Computed values

With linear response in PBEsol, we obtain for the Rb-Ra-Sr-Ag compound Rb₄RaSrAg₂ (space group #160) an electron-phonon coupling strength of 0.15. Calculations on LiIr3 (space group Imm2) with linear response in PBEsol yield an electron-phonon coupling strength of 0.44. Calculations on C15 CaRh₂ with linear response in PBEsol yield an electron-phonon coupling strength of 1.63. As measured, it has an electron–phonon coupling constant of 0.63 (polycrystal, by McMillan's formula, McMillan equation). With linear response in PBEsol, we obtain for ScSiS (space group P4/nmm) an electron-phonon coupling strength of 0.38. With linear response in PBEsol, we obtain for the Os-Ti-Al compound Os₂TiAl (space group #225) an electron-phonon coupling strength of 0.35. Calculations on Sc2Os (space group I4/mmm) with linear response in PBEsol yield an electron-phonon coupling strength of 0.11. With linear response in r2SCAN, we obtain for the Cu-Be compound CuBe₄ (space group #164) an electron-phonon coupling strength of 0.37. Calculations on lanthanum antimonide (La₃Sb) (space group #221) with linear response in PBEsol yield an electron-phonon coupling strength of 0.87. Calculations on CuS₂ (copper disulphide) (space group #58) with linear response in PBEsol yield an electron-phonon coupling strength of 0.41. In the lab, CuS2 (Pa-3) shows an electron–phonon coupling constant of 0.47 (by McMillan's formula, from Tc and the Debye temperature). With linear response in PBEsol, we obtain for the Pb-Bi compound Pb₃Bi (space group #63) an electron-phonon coupling strength of 1.35. Experimentally, Pb0.75Bi0.25 (alloy, amorphous) has an electron–phonon coupling constant of 2.7 (film, tunnelling, superconducting tunneling). Calculations on the Zr-Cu compound Zr₄Cu₃ (space group #191) with linear response in PBEsol yield an electron-phonon coupling strength of 1.98. With linear response in r2SCAN, we obtain for NaCl-type tin monoarsenide an electron-phonon coupling strength of 0.55. In experiments on SnAs (Fm-3m), the electron–phonon coupling constant is 0.66 (single crystal, by McMillan's formula, inverted McMillan equation from Tc and calorimetric Debye temperature). With linear response in r2SCAN, we obtain for yttrium gallium aluminum silicide (Y₅GaAl₂Si₇) (space group #187) an electron-phonon coupling strength of 0.77. Calculations on calcium rhodium phosphide (CaRh₂P₂) (space group #139) with linear response in PBEsol yield an electron-phonon coupling strength of 0.49. Calculations on HfZnAl (space group Imma) with linear response in r2SCAN yield an electron-phonon coupling strength of 0.28. With linear response in PBEsol, we obtain for CuAu-type BiNa an electron-phonon coupling strength of 0.88. In the lab, BiNa (P4/mmm) shows an electron–phonon coupling constant of 0.62 (tetragonal, by McMillan's formula, heat capacity with McMillan formula). With linear response in PBEsol, we obtain for the Nb-Be compound Nb₃Be₂ (space group #127) an electron-phonon coupling strength of 0.71. Calculations on Ra2Pt2Ag (space group Immm) with linear response in PBEsol yield an electron-phonon coupling strength of 0.33. With linear response in r2SCAN, we obtain for Sb₃SeZr₅ (space group #193) an electron-phonon coupling strength of 0.72. With linear response in PBEsol, we obtain for rhodium beryllium germanide (RhBe₄Ge) (space group #216) an electron-phonon coupling strength of 0.34. Calculations on the La-Y compound LaY (space group #166) with linear response in PBEsol yield an electron-phonon coupling strength of 1.02. With linear response in PBEsol, we obtain for Mg3Pt2Be3 (space group R-3m) an electron-phonon coupling strength of 0.81. Calculations on TlTe (space group Fm-3m) with linear response in PBEsol yield an electron-phonon coupling strength of 0.80. Calculations on ThB₆ (thorium hexaboride) (space group #221) with linear response in PBEsol yield an electron-phonon coupling strength of 0.31.